At the r2SCAN+D3(BJ) level, orthorhombic intermetallic CuBi in Pmma (biaxially strained by -1% in the (001) plane) (remark: doubtful) shows a D(E) averaged from about 0.2 eV below to about 0.2 eV above EF of 0.296 states/eV per atom.
According to r2SCAN, tetragonal zirconium cobalt nitride (Zr2CoN2) in I4/mmm has a D(E) averaged from about 0.2 eV below to about 0.2 eV above EF of 0.380 states/eV per atom.
According to PBEsol, Pt3FeNi4 in Pmm2 has a D(E) averaged from about 0.2 eV below to about 0.2 eV above EF of 1.344 states/eV per atom, a spin polarization near EF of -58.42 %, an isotropic shear modulus μ (Hill approximation) of 89.99 GPa, a Hill-averaged Young's modulus of 239.8 GPa, a largest single-site spin moment (m_max) of 2.902 Bohr magnetons and a Hill-averaged Poisson ratio of 0.333.
At the MS2 level, Mg2HfAl in P4/mmm (on the lattice of Mg2HfIn) shows a D(E) averaged from about 0.2 eV below to about 0.2 eV above EF of 0.441 states/eV per atom and a Fermi-surface average of vF of 5.275 10⁵ m/s.
According to r2SCAN, tetragonal Sc4SbS3 in I4/mmm has a D(E) averaged from about 0.2 eV below to about 0.2 eV above EF of 0.489 states/eV per atom.
At the HSE06 level, rhombohedral ruthenium palladium silicide (RuPd2Si4) in R-3m shows a D(E) averaged from about 0.2 eV below to about 0.2 eV above EF of 0.293 states/eV per atom.
According to OFR2, Ti4FeRh in P4/mmm has a D(E) averaged from about 0.2 eV below to about 0.2 eV above EF of 0.803 states/eV per atom.
According to WC, tetragonal intermetallic TiZnPb2 in P4/mmm has a D(E) averaged from about 0.2 eV below to about 0.2 eV above EF of 0.661 states/eV per atom, an isotropic shear modulus μ (Hill approximation) of 18.97 GPa, a Hill-averaged Young's modulus of 52.33 GPa, an elastic constant C11 of 106.9 GPa, an elastic constant C12 of 39.49 GPa and an elastic constant C13 of 61.55 GPa.
At the TM level, cubic intermetallic Mn3Pt in Pm-3n (parallel magnetic moments) shows a D(E) averaged from about 0.2 eV below to about 0.2 eV above EF of 1.728 states/eV per atom, a spin polarization near EF of 44.33 % and a largest single-site spin moment (m_max) of 1.410 Bohr magnetons. In the lab, Mn3Pt (Pm-3m) shows an ordered moment of 3 μB (for Mn, 77 K, neutron powder diffraction).
According to r2SCAN, orthorhombic PbCdPSb in I212121 has a D(E) averaged from about 0.2 eV below to about 0.2 eV above EF of 0.068 states/eV per atom.
According to vdW-DF, orthorhombic cesium magnesium lead arsenide (CsMg2Pb2As3) in Pmmm has a D(E) averaged from about 0.2 eV below to about 0.2 eV above EF of 0.112 states/eV per atom.
At the r2SCAN level, tetragonal cobalt gallium germanide (Co4Ga3Ge) in P4/mmm shows a D(E) averaged from about 0.2 eV below to about 0.2 eV above EF of 0.411 states/eV per atom, a spin polarization near EF of 27.89 % and a largest single-site spin moment (m_max) of 0.762 Bohr magnetons.
At the PBEsol level, RuPd5 in C2/m (+0.8% uniaxial strain along [100]) shows a D(E) averaged from about 0.2 eV below to about 0.2 eV above EF of 1.615 states/eV per atom, an energy relative to the unstrained structure of 0.659 meV atom⁻¹ and a uniaxial stress σ (positive in tension) of 1.825 GPa.
According to LDA, monoclinic intermetallic TiNiCu2 in P21/m has a D(E) averaged from about 0.2 eV below to about 0.2 eV above EF of 0.695 states/eV per atom.
According to PBEsol, tetragonal tungsten niobium germanide (W2NbGe2) in P4/mbm has a D(E) averaged from about 0.2 eV below to about 0.2 eV above EF of 0.708 states/eV per atom, an isotropic shear modulus μ (Hill approximation) of 72.03 GPa, a Hill-averaged Young's modulus of 194.5 GPa, an elastic constant C11 of 267.0 GPa, an elastic constant C12 of 189.6 GPa and an elastic constant C13 of 186.3 GPa.
According to rSCAN, C49 ZrSi2 (under an applied pressure of 5 GPa) has a D(E) averaged from about 0.2 eV below to about 0.2 eV above EF of 0.209 states/eV per atom.